crystal  symmetry  method  atomic volume [Å³/atom]  experiment
CsAu3S2  P-3m1  PBEsol  28  volume = 28.11 Å³/atom (diffraction)